Benchmark for C6H4CdN6O8Pb2 (C2/c)

Volume. Calculations give 10.61 Å³/atom with r²SCAN+rVV10. In the lab it is 10.92 Å³/atom (293 K, diffraction).